We ran LDA on MgCd4S2Se3 (R3m) (-4.5% uniaxial strain along [0001]) and found that its volume is 25.4 A^3/atom. We ran PBEsol on MgZn3STe3 (Pmm2) and found that its volume is 26.6 A^3/atom. We ran r2SCAN on Sc2SiTe (No. 166) and found that its volume is 23.2 A^3/atom. We ran r2SCAN on Zr2InAs (No. 8) and found that its volume is 22.5 A^3/atom. Measurements on Rh (Fm-3m) find a volume of 13.75 Å³/atom (diffraction). When hcp elemental rhodium is calculated with PBEsol, the volume is 13.6 A^3/atom. When SrLaPSe (R3m) is calculated with MS0, the volume is 29.7 A^3/atom. When MnZn3Te4 (No. 111) ((110) biaxial strain, ε = -0.8%) is calculated with HSE06, the volume is 29.6 A^3/atom. We ran PBEsol+D3 on Mg2Cd3Se5 (No. 119) ((001) biaxial strain, ε = +1%) and found that its volume is 27.0 A^3/atom. When hafnium triselenide (No. 11) ((001) biaxial strain, ε = -0.5%) is calculated with r²SCAN+D3(BJ), the volume is 23.4 A^3/atom. We ran PBEsol+D3(BJ) on PbCd5Te5S (No. 146) and found that its volume is 32.8 A^3/atom. We ran r2SCAN on CaAg2Te2 (No. 164) and found that its volume is 27.6 A^3/atom. Experimentally, Co2Mn3O8 (Pmn21) has a volume of 10.16 Å³/atom (diffraction). When Co2Mn3O8 (P63mc) is calculated with SevenNet-l3i5 (machine-learned potential) (remark: not the ground state), the volume is 10.7 A^3/atom. When Zr4SnPN2 (No. 187) is calculated with vdW-DF3-opt1, the volume is 16.1 A^3/atom. When WHfS3Se (No. 156) is calculated with vdW-DF-cx, the volume is 19.8 A^3/atom. We ran r2SCAN on MgY2ScP (No. 123) and found that its volume is 28.3 A^3/atom. In experiments on ZnTe (F-43m), the volume is 28.08 Å³/atom (diffraction). When rock-salt zinc telluride (No. 225) is calculated with AM05, the volume is 23.1 A^3/atom. We ran r2SCAN on TaVMoIr (No. 216) and found that its volume is 15.1 A^3/atom. We ran PBEsol on Ni3Al2Si (No. 123) and found that its volume is 11.4 A^3/atom. When Y2H2SeS3 (Pm) is calculated with rVV10, the volume is 22.2 A^3/atom. We ran r2SCAN on Rb2AuBr (No. 123) and found that its volume is 35.0 A^3/atom. We ran BEEF-vdW on RuSn (P63/mmc) and found that its volume is 20.3 A^3/atom. When La3ZnIn2 (No. 123) ((001) biaxial strain, ε = +2.25%) is calculated with WC, the volume is 28.7 A^3/atom. We ran r2SCAN on Sc6SbAs3Se2 (C2) and found that its volume is 21.3 A^3/atom. We ran r2SCAN on La4As3Sb (No. 65) and found that its volume is 31.1 A^3/atom.